Simulation summary

Calculations on tetragonal Fe6TlSn [P4/mmm] (spin polarisation off) with DFT (r2SCAN) yield a cell volume per atom of 12.6 A^3/atom.
With DFT (r2SCAN), we obtain for CoAgCu3 [R3m] (-3% biaxial strain in the (0001) plane, other dimensions held) a DOS near EF (about ±0.2 eV) of 0.400 states/eV per atom, a spin polarisation in the vicinity of the Fermi level of -34.84 %, a highest spin magnetic moment among all atomic sites of 1.909 Bohr magnetons, an E_strain of 31.30 meV per atom and a mean in-plane stress σ∥ (positive = tensile) of -14.04 GPa.
With DFT (LDA), we obtain for HgSnSeTe [Amm2] (on the lattice of PbSnSeTe) a theoretical bandgap energy of 0.00 eV.
With DFT (r2SCAN), we obtain for tetragonal CoNi2Cd [P4/mmm] a longitudinal sound velocity vl (polycrystalline) of 4.979 km s⁻¹, an isotropic aggregate VS of 2.451 km s⁻¹ and a θD from elastic constants of 350.6 K.
Calculations on rhombohedral NbMoSe4 [R3m] (at 8 GPa) with DFT (LDA) yield a DOS near EF (about ±0.4 eV) of 0.369 states/eV per atom.
With DFT (r2SCAN), we obtain for orthorhombic CoPtSi2 [Pmc2_1] a formation energy from the elements of -0.59 eV/atom.
With DFT-PBEsol, we obtain for a sheet of ZrSnSSe3 an E_vac − EF of 5.85 eV.
With WC, we obtain for cubic MgZrPdCd [F-43m] a cell volume per atom of 18.4 A^3/atom.
Calculations on tetragonal Fe2Co9Cu [P4/mmm] with PET-OMat-S (machine-learned potential) yield a lowest optical phonon frequency at Γ (imaginary shown as negative) of 100.1 cm^-1.
In the lab, C5H5Cl3Ti (P21/m) shows a volume of 14.71 Å³/atom (296 K, diffraction). Calculations on monoclinic C5H5Cl3Ti [P2_1/m] with r2SCAN+D3(BJ) yield a cell volume per atom of 14.1 A^3/atom.
Calculations on AlB4N5 [I-4] with hybrid DFT (HSE06) yield a theoretical minimum direct energy gap of 6.127 eV.
Calculations on rhombohedral Ca2ScBiO6 [R-3] with DFT (r2SCAN) yield a cell volume per atom of 13.3 A^3/atom.
Calculations on Sn3PtS8 [P-3m1] with PET-MAD-S 1.6+D3(BJ) (machine-learned potential) yield a Voigt–Reuss–Hill shear modulus of 25.99 GPa, an E_VRH of 65.20 GPa, an elastic stiffness coefficient c11 of 146.1 GPa, an elastic stiffness coefficient c12 of 46.87 GPa, an elastic stiffness coefficient c13 of 16.53 GPa and an elastic stiffness coefficient c33 of 38.66 GPa.
With DFT-PBEsol, we obtain for KGeBiI6 [P312] an average electron effective mass of 0.47 m_0.
Calculations on tetragonal Ag2CuSn [P4/mmm] with DFT (r2SCAN) yield an elastic stiffness coefficient c13 of 79.02 GPa, an elastic stiffness coefficient c33 of 129.2 GPa, an elastic stiffness coefficient c44 of 28.67 GPa, a ν_VRH of 0.378, a longitudinal sound velocity vl (polycrystalline) of 3.738 km s⁻¹ and an isotropic aggregate VS of 1.658 km s⁻¹.
With r2SCAN+rVV10, we obtain for NiMn2NbO6 [P1] (remark: doubtful) an average electron effective mass of 2.73 m_0.
Calculations on Ni5Pt3 [I-4m2] with MACE-MPA-0 (machine-learned potential) (remark: without LO-TO splitting) yield a highest-frequency Γ mode without LO–TO splitting of 231 cm^-1.
Calculations on monoclinic SbTeSe4 [C2] with rev-vdW-DF2 yield a DOS near EF (about ±0.4 eV) of 0.367 states/eV per atom and a ΔE relative to the P2/m configuration of 0.335 meV per atom.
Calculations on tetragonal Li10GeP2S12 [P4_2mc] with DFT (r2SCAN) yield a cell volume per atom of 19.4 A^3/atom.
Calculations on tetragonal TaRu4Al3 [P4/mmm] with OFR2 yield a cell volume per atom of 13.8 A^3/atom.
Calculations on BaSrO4 [C2/m] (at 8 GPa) with hybrid DFT (HSE06) yield a strong-absorption onset (α = 10 μm⁻¹) of 7.836 eV, an optical reflectivity at a wavelength of 589 nm of 9.412 %, a refractive index at 589 nm of 1.885, a 589 nm extinction coefficient of 0.000, a refractive index at 193 nm of 2.089 and a 193 nm extinction coefficient of 0.043.
With hybrid DFT (HSE06), we obtain for monoclinic Sr4Al2Ge2BiAs [Pm] a theoretical bandgap energy of 0.00 eV.
Calculations on orthorhombic ordered In0.25Al0.75P0.75Sb0.25 [Pmm2] (uniaxially strained by +1% along [001]) with DFT (r2SCAN) yield a lattice parameter a of 4.051 angstrom, a b lattice parameter of 4.052 angstrom, a unit-cell edge length c of 11.63 angstrom, a crystallographic density Dx of 3.571 g/cm^3, an average nearest-neighbour interatomic distance of 2.451 angstrom and a distance from aluminum to the closest atom in its first coordination shell of 2.400 angstrom.
Calculations on orthorhombic ZrCrP [Pnma] with MACE-MPA-0 (machine-learned potential) yield a bulk modulus B of 151 GPa.